As measured, unstrained MgGeO3 (C2/c) has a volume of 10.88 Å³/atom (293 K, diffraction). At the rigid-ion Morse (force field) level, magnesium metagermanate (Cm) (-0.5% uniaxial deformation along [100]) shows a cell volume per atom of 11 A^3/atom.
At the PET-OMAD-S (machine-learned potential) level, W4Ti (I4/m) shows a cell volume per atom of 16 A^3/atom.
According to DFT-PBE, PtCuAl3 (P3m1) has a cell volume per atom of 16 A^3/atom.
According to PET-MAD-S 1.6 (machine-learned potential), GeSi7 (Amm2) has a cell volume per atom of 20 A^3/atom.
At the DFT-PBE level, TaNbCN (Pmm2) (+2% uniaxial deformation along [010]) shows a cell volume per atom of 11 A^3/atom.
At the DFT-PBE level, La2NAs (P3m1) shows a cell volume per atom of 30 A^3/atom.
At the GFN1-xTB (tight binding) level, SnGe3 (P-6m2) shows a cell volume per atom of 26 A^3/atom.
Experimentally, Si3N4 (P31c) has a volume of 10.49 Å³/atom (diffraction). At the SevenNet-0 (machine-learned potential) level, alpha-Si3N4 (P31c) shows a cell volume per atom of 11 A^3/atom.
At the DFT-PBE level, Mg4SeTe3 (P-4m2) (+1.5% biaxial strain in the (100) plane) shows a cell volume per atom of 34 A^3/atom.
Experimentally, HgS (F-43m) has a volume of 25.05 Å³/atom (diffraction). At the DFT-PBEsol level, HgS (P63mc) (started as P63mc (form 1)) shows a cell volume per atom of 26 A^3/atom.
According to PET-MAD-S 1.6 (machine-learned potential), Cs4SnPBr3 (P-6m2) has a cell volume per atom of 51 A^3/atom.
At the PBE+D3(BJ) level, AuBiAsBr (R3m) shows a cell volume per atom of 31 A^3/atom.
At the DFT-PBE level, Al3GaO6 (R-3) shows a cell volume per atom of 9 A^3/atom.
According to PET-MAD-S 1.6 (machine-learned potential), Hf3NbC4 (Pm-3m) has a cell volume per atom of 12 A^3/atom.
At the DFT-PBEsol level, SiGeO4 (Cmmm) shows a cell volume per atom of 9 A^3/atom.
As measured, unstrained Ga2O3 (C2/m) has a volume of 10.44 Å³/atom (273 K, diffraction). According to GFN1-xTB (tight binding), alpha-gallia (-0.5% (11-20) biaxial strain) has a cell volume per atom of 10 A^3/atom.